CsCl-type PdIn, Cr_{Pd}, 1 out of 16; DFT (r2SCAN); lattice constant a 3.274 Å; mean distance from the doped site to its 8 nearest neighbours 2.889 Å; change in volume per atom 0.610 %
tetragonal Ti2CrCo [P4/mmm, tetragonal]; DFT (PBEsol); elastic constant C13 121.8 GPa; elastic constant C33 319.0 GPa; elastic constant C44 69.61 GPa; Poisson's ratio (Hill average) 0.329; longitudinal speed of sound in a polycrystal 6.576 km/s; transverse speed of sound in a polycrystal 3.319 km/s
cubic manganese aluminum [Pm-3m, cubic], W_{Al}, W doping level: 12.5%; DFT (PBEsol); density of states within about 0.4 eV of the Fermi level 0.929 states/eV per atom; spin polarisation near the Fermi level -76.61 %; net spin moment of the cell 12.03 μB; largest spin moment on one atom 1.562 μB
SrCa5Mg4 [P4/mmm], (110) surface, 5.6 Å film; hybrid DFT (HSE06); calculated band gap 0.00 eV
hexagonal Sc3Sb2Te [P63/mmc, hexagonal], Te_{i} (q = 0), cell size N_atoms = 48; MS-B86bl; density of states within about 0.4 eV of the Fermi level 0.395 states/eV per atom
Ni4In2SnBi5 [P-42m]; hybrid DFT (HSE06); energy of formation -0.03 eV per atom
(110) cubic NiAlGe surface [F-43m, cubic], 7.9 Å slab; MACE-MPA-0 (machine-learned potential); surface energy 1.24 J/m²
TaWS3Se, sheet; DFT (r2SCAN); lattice constant a 3.303 Å; lattice constant b 5.728 Å; height between the outermost atoms 3.247 Å
monoclinic Sc2FeSiSn [C2/m, monoclinic], Sn_{Fe} (q = 0), cell size N_atoms = 30; hybrid DFT (HSE06); density of states within about 0.4 eV of the Fermi level 0.406 states/eV per atom
orthorhombic B3Si [Imma, orthorhombic]; rSCAN; calculated widest gap near the Fermi level 1.574 eV; calculated gap between filled and empty levels 1.574 eV [measured: band gap 2.0 eV (diffuse reflectance)]
cubic AgCo4MnSe8 [F-43m, cubic]; MACE-MPA-0 (machine-learned potential); volume 19.2 Å³ per atom
monoclinic In6GaAs7 [Cm, monoclinic], Se_{As} (site 3 of 7), 1 out of 21; DFT (r2SCAN) (remark: doubtful); substitution energy -0.18 eV